DFT results

We ran r2SCAN+rVV10 on B4 magnesium oxide and found that its theoretical band gap is 4.09 eV. In experiments on MgO (rocksalt, Fm-3m), the band gap is 7.5 eV (direct).
When a two-dimensional structure of Bi2S3 (bismuth sulfide) (R-3m) (1 ML) is calculated with rev-vdW-DF2, the theoretical band gap is 1.11 eV. Experimentally, bulk Bi2S3 (orthorhombic, Pnma) has a band gap of 1.3 eV.
When a (001)-oriented film of InTaO4 (indium tantalate) (roughly 8 Å in thickness, outermost O sites occupied by Te) is calculated with HSE06@PBE, the theoretical band gap is 0.71 eV.
We ran mBJ on K2 Pt4 S3 Se3 (Cm) and found that its theoretical band gap is 1.52 eV.
We ran PBEsol on the (11-20) surface of GeSi3 (P3m1) (9.6 Å film, hydrogen-capped) and found that its theoretical band gap is 1.20 eV.
We ran LAK on the (010) Al1 As2 Ga2 Sb1 surface (Imm2) (film 4.1 angstroms in thickness) and found that its theoretical band gap is 1.42 eV.
When the (100) surface of InGa2P2As (Imm2) (4.0 Å film) is calculated with PBE, the theoretical band gap is 1.78 eV.
We ran PBEsol on the (001) face-centered cubic rhodium surface (film 3.8 angstroms in thickness) and found that its theoretical band gap is 0.00 eV. As measured, bulk Rh (Fm-3m) has a band gap of 0 eV (a metal, no gap).
We ran PBE on the (010) surface of KCNS (Pbcm) (6.6 Å film) and found that its theoretical band gap is 4.37 eV.
When the (100) rutile titanium dioxide surface (film 4.6 angstroms in thickness) is calculated with RPBE, the theoretical band gap is 3.27 eV. When bulk TiO2 (rutile, P42/mnm) is measured, the band gap is 3.0 eV.
We ran r2SCAN on C1 N2 Zr3 (I4/mmm) and found that its theoretical band gap is 0.00 eV.
When the (100) surface of θ-Al2O3 (C2/m) (22.9 Å film) is calculated with AM05 (remark: doubtful), the theoretical band gap is 3.21 eV. Experimentally, bulk Al2O3 (θ, C2/m) has a band gap of 7.4 eV.
We ran r2SCAN on the (10-10) surface plane of TaW2 intermetallic (P-3m1) (film 15.8 angstroms in thickness) and found that its theoretical band gap is 0.00 eV.
We ran HSE06@PBE on a sheet of BiSb3Se4Te2 (Pm) (2 layers) and found that its theoretical band gap is 0.83 eV.
When the (001) surface plane of HfTiO4 (hafnium titanate) (P2/c) (film 10.2 angstroms in thickness) is calculated with revPBE, the theoretical band gap is 2.09 eV. Measurements on HfTiO4 (orthorhombic, Pbcn) find an optical gap of 3.42 eV (film, annealed, indirect allowed transition, XPS Hf:Ti 0.38:0.62, optical absorption).
We ran LDA on SiO2 (silica) (I4_1/amd) and found that its theoretical band gap is 6.24 eV. As measured, SiO2 (phase not stated) has a band gap of 9.0 eV (indirect).
When B20 ruthenium monosilicide is calculated with HSE06 (remark: doubtful: the step to a band edge, which was taken from another method's bands, may not hold here), the theoretical band gap is 0.67 eV. Measurements on it find a band gap of 0.26 eV (electrical transport).
We ran HSE06@PBE on alpha-cesium bifluoride and found that its theoretical band gap is 8.76 eV.
We ran PBE0 on B3 Ba1 Li1 S6 (Cc) and found that its theoretical band gap is 4.61 eV.
We ran PBE on the (010) surface of ZrRuSi2 (Pmc21) (21.2 Å film) and found that its theoretical band gap is 0.00 eV.
We ran PBEsol on a (001)-oriented film of AuSn4 intermetallic (roughly 10 Å in thickness, outermost Sn sites occupied by Sb) and found that its theoretical band gap is 0.00 eV.
When a (110)-oriented film of CuInAl intermetallic (around 9 Å in thickness) is calculated with r2SCAN+D3(BJ), the theoretical band gap is 0.00 eV.
When the (100) surface of NbRuAl2 (I-4m2) (5.9 Å film) is calculated with PBEsol, the theoretical band gap is 0.00 eV.
We ran rev-vdW-DF2 on α-MgH2 (P42/mnm) and found that its theoretical band gap is 3.81 eV.
We ran PBE+D3(BJ) on Ga2 S1 Se1 (P-6m2) and found that its theoretical band gap is 1.00 eV.
When a sheet of CdI2-type MgBr2 (P-3m1) (1 layer) is calculated with HSE06, the theoretical band gap is 6.06 eV. As measured, bulk MgBr2 (P-3m1) has a band gap of 8.2 eV.
When a two-dimensional structure of tungsten molybdenum selenide WMoSe4 (Pmma) (1 ML) is calculated with HSE06@PBE, the theoretical band gap is 2.05 eV. Experimentally, Mo0.5W0.5Se2 (monolayer, P63/mmc) has an optical gap of 1.65 eV (monolayer, 12 K, photoluminescence).
We ran PBE+rVV10L on a sheet of WMoS2Se2 (Pm) (1 layer) and found that its theoretical band gap is 1.60 eV. In experiments on WMoS2Se2 (alloy, P63/mmc), the optical gap is 1.74 eV (nanostructure, UV-Vis absorbance).
We ran PBEsol0 on GaAlN2 (P3m1) and found that its theoretical band gap is 4.86 eV.
When the sodium bismuth selenide NaBiSe2 (Fd-3m) is calculated with HSE06@PBE, the theoretical band gap is 1.95 eV.
When the (001) surface plane of BaTeO3 (barium tellurite) (P2_1/m) (film 6.8 angstroms in thickness) is calculated with HSE06@PBE, the theoretical band gap is 4.99 eV. Experimentally, bulk BaTeO3 (P21/m) has a band gap of 3.7 eV (powder, diffuse reflectance).
When the (010) surface plane of lutetium scandium aluminum nitride LuScAlN3 (Imm2) (film 9.0 angstroms in thickness) is calculated with r2SCAN, the theoretical band gap is 1.02 eV.